Computed values

According to DFT (PBE), a (010)-oriented orthorhombic BaAl2Si2 surface (Pnma, No. 62) (4.3-Å-thick slab) has a theoretical band-gap energy of 0.45 eV.
At the RPBE level, a (100)-oriented orthorhombic GaAl2N3 surface (Cmc2_1, No. 36) (9.4-Å-thick slab) shows a theoretical band-gap energy of 2.80 eV. In the lab, GaAl2N3 (alloy, P63mc) shows a band gap of 4.87 eV (film, optical transmittance and reflectance).
At the r2SCAN meta-GGA level, the (11-20) surface of Ge5C (P3m1) (5.7 Å film) shows a γ_surf of 0.65 J m⁻².
According to DFT (PBE), the (001) surface of orthorhombic tantalum disilicide (TaSi2) (Fddd, No. 70) (6.5-Å-thick slab) has an electronic DOS in a window of about ±0.2 eV centered on the Fermi energy of 0.946 states/eV per atom.